DFT results

orthorhombic mercuric sulfate in No. 31, (100) face, 9.8 Å thick layer
functional: DFT (PBEsol)
surface energy: 0.32 J/m2

Al6C3N2 in R-3m, neutral N vacancy, 33-atom cell
functional: DFT-LDA
remark: doubtful
net spin moment of the cell: 0.000 μB
largest spin moment on one atom: 0.000 μB

orthorhombic H4O3Sr in No. 26, sheet, layer number N = 1
functional: revPBE+D3(BJ)
electron effective mass: 0.57 m_e

cubic MgAl intermetallic in No. 227, (001) face, 8.5 Å thick layer
functional: MEAM (force field)
surface energy: 0.71 J/m2

Cu3VSe4 in P-43m
functional: DFT (PBEsol)
lattice constant a: 5.516 Å
density: 5.515 g/cm³
mean distance to the nearest neighbour: 2.360 Å
mean distance from Se to its 4 nearest neighbours: 2.369 Å
experimental value: a = 5.571 Å (295 K, combined Rietveld refinement of X-ray and neutron powder diffraction)

alpha-germanium selenide in No. 62, sheet, 3 ML
functional: HSE06@PBE
computed smallest direct gap: 1.441 eV
experimental value: GeSe (Pnma): smallest direct gap 1.52 eV (nanostructure, 4 layers, diffuse reflectance)

orthorhombic AsGa6P5 in No. 25, neutral P vacancy (VP) (site 1 of 3), supercell size: 24 atoms
functional: MS2
remark: doubtful
net spin moment of the cell: 0.389 μB
largest spin moment on one atom: 0.042 μB

rhombohedral ordered Hf0.5Zr0.5C in No. 166, (11-20) face, 8.3 Å thick layer
functional: DFT (PBE)
density of states within about 0.2 eV of the Fermi level: 0.407 states/eV per atom

monoclinic Ag3Al4 intermetallic in No. 12, (100) face, 11.4 Å thick layer
functional: DFT (PBEsol)
mean distance to the nearest neighbour: 2.695 Å
distance between the film's outermost nuclei: 10.29 Å
shortest distance between two atoms: 2.648 Å

monoclinic OsRuAl4 intermetallic in No. 12
functional: DFT (PBEsol)
remark: doubtful: the gap is so narrow that the bands may be crossed or inverted
computed band gap: 0.02 eV

Ag3In2BiO6 in C2/m
functional: MACE-MPA-0 (machine-learned potential)
transverse speed of sound in a polycrystal: 1.920 km/s
elastic Debye temperature: 253.0 K

orthorhombic RuNiSi2 (ruthenium nickel silicide) in No. 31, (100) face, 9.0 Å thick layer
functional: r2SCAN meta-GGA
computed band gap: 0.00 eV

hexagonal ZrRuV intermetallic in No. 189
functional: r2SCAN meta-GGA
volume: 16.7 Å³/atom

Cu2GaAlO4 in P-3m1, (11-20) surface, 7.3 Å film
functional: DFT (PBEsol)
surface energy: 1.26 J/m2

trigonal CSSc2 in No. 156, (11-20) face, 5.6 Å thick layer
functional: HSE06 hybrid DFT
computed band gap: 1.69 eV

trigonal RbTlSnF6 (rubidium thallium tin fluoride) in No. 156
functional: r2SCAN meta-GGA
volume: 16.8 Å³/atom

orthorhombic Ta2NbN3 (tantalum niobium nitride) in No. 25, neutral Ta vacancy (VTa) (site 3 of 3), supercell size: 24 atoms
functional: DFT (PBEsol)
mean outward shift of the defect site's first shell of neighbours: 0.069 Å
largest shift of a host atom: 0.123 Å

β-gallium oxide in No. 12
functional: PBE+D3(BJ)
computed widest gap near the Fermi level: 2.238 eV
computed gap between filled and empty levels: 2.238 eV
experimental value: band gap 4.87 eV (single crystal)

orthorhombic FeNiB2 (iron nickel boride) in No. 26, (010) face, 7.8 Å thick layer
functional: DFT (PBE)
remark: doubtful
work function: 5.15 eV

tetragonal LiO2Sb in No. 99, sheet, 4 ML
functional: DFT-LDA
remark: doubtful
electron affinity: 4.41 eV

hexagonal palladium(II) selenide in No. 194
functional: DFT (PBEsol)
lattice constant a: 3.822 Å
lattice constant c: 5.639 Å
density: 8.629 g/cm³
mean distance to the nearest neighbour: 2.619 Å
mean distance from Se to its 6 nearest neighbours: 2.619 Å
experimental value: PdSe (P42/m): density 7.8 g/cm³

orthorhombic ordered NbAs0.5P0.5 in No. 44, (010) face, 5.1 Å thick layer
functional: SevenNet-0 (machine-learned potential)
surface energy: 1.88 J/m2

WP2 in C2/m, (100) surface, 7.4 Å film
functional: DFT (PBEsol)
surface energy: 1.82 J/m2

monoclinic ordered Hf0.8Zr0.2Se2 in No. 12
functional: rev-vdW-DF2
remark: doubtful: the gap is so narrow that the bands may be inverted
electron effective mass: 0.43 m_e